First-principles data

crystal & space group & system & method & remark & result & measured \\
\hline
NbW2MoS8 & P-6m2, no. 187 & - & PBE+D3(BJ) & - & formation energy per atom -1.0 eV per atom & - \\
Li2TaNbO6 & R3 & +2.4% biaxial strain in the (0001) plane, other dimensions held & r2SCAN & - & mean nearest-neighbour distance 1.949 Å; shortest O–neighbor distance in the first coordination shell 1.897 Å; maximum first-shell bond length around oxygen 2.310 Å & - \\
NaLiNb2O6 & R3 & +2% uniaxial strain along [0001] & HSE06@PBE & - & theoretical band-gap energy 5.1 eV & - \\
Ta3VO10 & Pm & - & MACE-MPA-0+D3(BJ) (machine-learned potential) & - & volume 12 Å³ per atom & - \\
AgCuPdSn & R3m & at 9 GPa & PBEsol & - & density of states within about 0.2 eV of the Fermi energy 0.314 states/eV per atom & - \\
CsLuC2O6 & C2/c, no. 15 & -2% uniaxial strain along [100] & r2SCAN & - & lattice parameter along the a axis 8.824 Å; cell parameter along the b axis 9.899 Å; lattice parameter c 7.445 Å; mass density 4.709 g/cm3; mean nearest-neighbour distance 1.548 Å; shortest O–neighbor distance in the first coordination shell 1.286 Å & - \\
Ba3ZrTi2O9 & P4mm, no. 99 & at 5 GPa & PBEsol & - & lattice parameter along the a axis 4.021 Å; lattice parameter c 11.98 Å; mass density 6.369 g/cm3; mean nearest-neighbour distance 2.135 Å; shortest O–neighbor distance in the first coordination shell 1.895 Å; maximum first-shell bond length around oxygen 2.086 Å & - \\
LiNbO3-type MgSiO3 & - & -1.6% uniaxial strain along [1-100] & PBE+D3(BJ) & - & volume 8 Å³ per atom & unstrained MgSiO3 (Pbca): volume 10.41 Å³/atom (diffraction) \\
ThPt5 & P6/mmm, no. 191 & - & PBEsol & without LO-TO splitting & ω_max(Γ) 239 cm⁻¹ & - \\
ordered CaBr1.5Cl0.5 & Pm, no. 6 & +1.2% uniaxial strain along [001] & r2SCAN & - & lattice parameter along the a axis 6.463 Å; cell parameter along the b axis 4.286 Å; lattice parameter c 6.908 Å; mass density 3.085 g/cm3; mean nearest-neighbour distance 2.830 Å; shortest Cl–neighbor distance in the first coordination shell 2.764 Å & - \\
Cr2Se3 & R-3, no. 148 & +2.25% uniaxial strain along [0001], other dimensions held & PBEsol & - & net magnetic moment μ 0.0 Bohr magnetons per atom & - \\
ordered Mo0.5W0.5O3 & P4mm, no. 99 & -1.2% uniaxial strain along [110] & GW (G₀W₀@PBE) & doubtful: the cells may differ in a second way, such as a distortion that only some of them made, so their differences needn't come from the stated change & theoretical band-gap energy 1.0 eV & - \\
BiTiAl2O6 & R3, no. 146 & - & PET-OMat-S (machine-learned potential) & - & volume 11 Å³ per atom & - \\
ordered Sn0.5625Si0.4375 & Cm, no. 8 & - & LDA & - & volume 27 Å³ per atom & - \\
SnC5Si2 & P3m1, no. 156 & - & r²SCAN+SOC & - & formation energy per atom 0.8 eV per atom & - \\
Pb2CGe & P-4m2, no. 115 & - & SevenNet-l3i5 (machine-learned potential) & - & elastic stiffness coefficient c44 14.82 GPa & - \\
zinc-blende HfN & - & - & WC & doubtful & mean Fermi velocity ⟨vF⟩ 7.489 10⁵ m/s & - \\
LaSb5O12 & R-3m, no. 166 & - & revPBE & - & me* 1.10 mₑ & - \\
LiInO2 & R-3m, no. 166 & -1.5% uniaxial strain along [0001] & PET-OMAD-S (machine-learned potential) & - & wavenumber of the lowest-lying optical phonon at the Brillouin zone centre (negative if imaginary) 149.1 cm⁻¹ & - \\
SnGe3Se4 & Cc & - & PBE & doubtful: it includes the strain energy of another functional's geometry & energy relative to the Pm ordering -2.039 meV atom⁻¹ & - \\
Y2Sc2AlN5 & I4/mmm & - & PBE & doubtful: the gap is so narrow that the bands may be inverted & hole effective mass mh* harmonically averaged over directions 0.365 mₑ & - \\
SrRh2 & Fd-3m, no. 227 & - & RPBE & - & density of states within about 0.2 eV of the Fermi energy 1.220 states/eV per atom & - \\
wurtzite AlSb & P63mc & -1.2% biaxial strain in the (0001) plane & PBE+D4 & - & theoretical minimum vertical band gap 1.203 eV & unstrained AlSb (F-43m): smallest direct gap 2.3 eV (300 K) \\
MgCdSn2Se4 & Cmmm, no. 65 & -1.6% uniaxial strain along [001] & PBE+D3(BJ) & - & density of states within about 0.2 eV of the Fermi energy 0.146 states/eV per atom & - \\
Ba2HfZrO6 & P4/mmm & +1.5% uniaxial strain along [001] & HSE06@PBE & - & theoretical band-gap energy 5.1 eV & - \\
Ta2Mo2S5Se3 & Pm & -1% biaxial strain in the (001) plane & PBE+D3(BJ) & - & volume 19 Å³ per atom & - \\
In2Ga3AlP6 & Cm, no. 8 & - & PET-OMat-S (machine-learned potential) & - & bulk modulus K 69 GPa & - \\
wurtzite MgTe & P63mc & - & GW (G₀W₀@LDA) & - & theoretical band-gap energy 3.4 eV & band gap 3.49 eV (β, wurtzite, direct) \\
W2Ti2SSe7 & Pm, no. 6 & - & GFN1-xTB (tight binding) & - & theoretical band-gap energy 0.0 eV & - \\
Cu3V2Sb4 & P63/mmc, no. 194 & -1.5% uniaxial strain along [1-100] & PBEsol & - & density of states within about 0.4 eV of the Fermi energy 0.452 states/eV per atom; energy relative to the unstrained structure 2.254 meV atom⁻¹; uniaxial tensile stress (negative in compression) -2.582 GPa & - \\
ordered Ge0.5Si0.5O2 & C2, no. 5 & -1% biaxial strain in the (001) plane & PBEsol & - & volume 15 Å³ per atom & - \\
Sc2PCl2I & - & two-dimensional (2D) nanosheet, +3% biaxial strain in its plane & PBEsol & - & energy relative to the unstrained structure 7.852 meV atom⁻¹; avg. in-plane σ2D (tension > 0) 2.087 N/m & - \\